DFT results

Ni in Fm-3m, (001) surface, 10.6 Å film
functional: PBEsol
remark: doubtful
electronic DOS g(E_F): 1.785 states/eV per atom

hexagonal ordered Ge0.75Si0.25 (10-10) surface in P6_3mc, 6.9 Å film, hydrogen-capped
functional: PBEsol
CBM depth below vacuum: 3.57 eV

orthorhombic GeSi5 in Imm2, substitutional gallium on the germanium site, 1 in 5
functional: PBE
lattice parameter a: 3.899 angstrom
length of lattice vector b: 11.71 angstrom
cell parameter along the c axis: 5.535 angstrom
mean distance between the dopant and its 4 nearest neighbours: 2.429 angstrom
ΔV_atom/V_atom: 0.187 %

orthorhombic chromium(III) oxide chloride in Pmmn, sheet, 1 layer
functional: HSE06
ionization potential (IP): 7.61 eV

wolfram (111) surface, 4.6 Å film
functional: RPBE
theoretical band gap E_g: 0.00 eV
experiment: bulk W (Im-3m): band gap = 0 eV (a metal, no gap)

dinickel orthosilicate spinel, substitutional aluminum on the silicon site, 1 in 4
functional: PBEsol
lattice parameter a: 8.035 angstrom
mean distance between the dopant and its 4 nearest neighbours: 1.800 angstrom
ΔV_atom/V_atom: 0.523 %

orthorhombic dimagnesium silicate (010) surface in Pbam, 13.2 Å film
functional: rigid-ion Morse (force field)
specific surface energy: 1.73 J m-2

CdI2-type platinum(IV) selenide
functional: SevenNet-l3i5 (machine-learned potential)
remark: doubtful: it includes the strain energy of another functional's geometry
ΔH_f: -0.36 eV per atom

rutile (titanium(IV) oxide), neutral vacancy on the titanium sublattice, 24-atom cell
functional: PBEsol
average outward relaxation of the first-neighbor shell around the defect: 0.199 angstrom
maximum host-atom displacement: 0.543 angstrom

rock-salt ScN in Fm-3m
functional: PW91
DOS within ~0.2 eV of E_F: 0.024 states/eV per atom

orthorhombic dilithium cuprate in Immm
functional: PBE
maximum local spin moment: 0.549 Bohr magnetons
experiment: ordered moment = 0.963 μB (orthorhombic Immm, single crystal, for Cu, 2 K, single-crystal neutron diffraction)

hexagonal Hf3Sb (hafnium antimonide) in P6_3/mmc, (0001) surface, 7.7 Å film
functional: PBEsol
DOS within ~0.2 eV of E_F: 1.093 states/eV per atom